1. orthorhombic PtSi in Pnma, (001) surface, 11.8 Å film: DFT (PBEsol) mean distance to the nearest neighbour 2.406 Å, distance between the film's outermost nuclei 10.80 Å, shortest distance between two atoms 2.366 Å
2. ZrGe2SiO8 in Pm: r2SCAN meta-GGA hole mass (harmonic mean over directions) 1.581 m_e
3. TiPbS2Se2 in P3m1, Nb substituting for Pb, 1 in 4: rev-vdW-DF2 substitution energy -3.4 eV
4. tetragonal thallium indium ditelluride in I4/mcm: DFT (PBEsol) shear modulus (Hill average) 15.86 GPa, Young's modulus (Hill average) 39.86 GPa, elastic constant C11 41.34 GPa, elastic constant C12 17.86 GPa, elastic constant C13 17.05 GPa, elastic constant C33 63.14 GPa
5. Cs2PbCdBr6 in P4/mmm: HSE06@PBE computed band gap 1.4 eV
6. HfZrTiGeO8 in Pmmm: DFT (PBE) mean electronic relative permittivity 5.598, long-wavelength refractive index (mean over directions) 2.366
7. Hg$_2$P$_3$Cl(001) slab in C2/c, thickness t = 7.5 Å: PBE+D3 (remark: doubtful: it includes the strain energy of another functional's geometry) surface energy 0.9 J/m2
8. ordered Si$_{0.75}$Ge$_{0.25}$SSe in P1: DFT (PBEsol) (remark: doubtful: it includes the strain energy of another functional's geometry) energy of formation -0.4 eV/atom
9. FeMoSi$_2$, thin (001)-oriented layer, thickness ≈ 9 Å, indices referred to the ordered cell: r2SCAN meta-GGA (remark: doubtful) work function 3.9 eV
10. ordered Zn$_{0.5}$Cd$_{0.5}$S in P$\bar{4}$m2: Stillinger-Weber (force field) energy of mixing from CdS and ZnS in the F-43m structure 18.29 meV/atom
11. cesium tin(IV) iodide double perovskite(111) slab, thickness t = 13.3 Å: r2SCAN meta-GGA surface energy 0.1 J/m2
12. In$_5$GaN$_6$ in P31m: HSE06 hybrid DFT computed band gap 1.0 eV
13. TiSiO4 in Pmn21, (010) surface, 9.0 Å film: SevenNet-0 (machine-learned potential) surface energy 0.6 J/m2
14. NbSSe in P-6m2, neutral Nb vacancy (next to 6 Se), 24-atom cell, from the pure elements: PBE+D3(BJ) defect formation energy 4.3 eV
15. MgSiAsP in I2$_1$2$_1$2$_1$: DFT-LDA (remark: doubtful) highest zone-centre vibration of the computed cell 473.2 cm⁻¹
16. Nb$_4$C$_3$(11$\bar{2}$0) slab in R3m, thickness t = 7.8 Å: DFT (PBEsol) work function 3.8 eV
17. AuCuSn8 in C222, (010) surface, 11.7 Å film: MACE-MPA-0 (machine-learned potential) surface energy 0.3 J/m2
18. 3R-gallium selenide, nanosheet, 1L: rev-vdW-DF2 computed band gap 1.9 eV; vs experiment: GaSe (R3m): band gap = 3.0 eV (film, doped, 2 layers, 77 K, Scanning tunnelling spectroscopy)
19. ordered Sn$_{0.25}$Ge$_{0.25}$Si$_{0.5}$O$_2$ in C2, neutral O interstitial (O$_\text{i}$), supercell size: 24 atoms, reference: pure elements: r2SCAN meta-GGA (remark: doubtful: it includes the strain energy of another functional's geometry) defect formation energy 1.7 eV
20. lanthanum monotelluride in I4/mmm: r2SCAN meta-GGA volume 34 Å³/atom; vs experiment: LaTe (Fm-3m): volume = 33.11 Å³/atom (diffraction)
21. NaCrSe$_2$, thin (11$\bar{2}$0)-oriented layer, thickness ≈ 8 Å, indices referred to the ordered cell: PBEsol+U net moment 0.8 μB/atom
22. Zr$_3$WRu$_2$Si$_3$(010) slab in Amm2, thickness t = 11.9 Å: DFT (PBE) density of states within about 0.2 eV of the Fermi level 0.648 states/eV per atom
23. ordered Hf$_{0.75}$Zr$_{0.25}$O$_2$ in Pmm2: DFT (PBE) computed widest gap near the Fermi level 4.466 eV, computed gap between filled and empty levels 4.466 eV
24. ordered InTe$_{0.5}$Se$_{0.25}$S$_{0.25}$ in Pm, nanosheet, 1L: r2SCAN+SOC ionization energy 5.8 eV
25. NaLiCdSiO$_4$ in Pmm2: DFT (PBE) (remark: doubtful) hole mass (harmonic mean over directions) 1.418 m_e
26. ordered Zn$_{0.25}$Cd$_{0.75}$Te in P$\bar{4}$3m: PET-OMat-S (machine-learned potential) volume 35 Å³/atom
27. Co$_2$NiSi$_6$ in P$\bar{3}$m1, In dopant on a Si site (In$_\text{Si}$) (next to 1 Co and 3 Ni), with 16.7% indium: DFT (PBEsol) lattice constant a 3.786 Å, lattice constant c 10.01 Å, mean distance from the doped site to its 4 nearest neighbours 2.578 Å, change in volume per atom 9.610 %
28. Ga2SeS, neutral S-on-Se antisite in a sheet, 32-atom cell: DFT (PBEsol) electron affinity 3.9 eV
29. NbSiAs(100) slab in P4/nmm, thickness t = 6.9 Å: DFT (PBEsol) work function 4.5 eV
30. Ga2InN3 in P-3m1, (10-10) surface, 10.7 Å film: revPBE work function 3.2 eV
31. GaAlNAs in R3m, (11-20) surface, 5.3 Å film: revPBE ionization energy 4.6 eV
32. HfSSe in P2/m, nanosheet, 3L: GLLB-SC hole mass (harmonic mean over directions) 0.232 m_e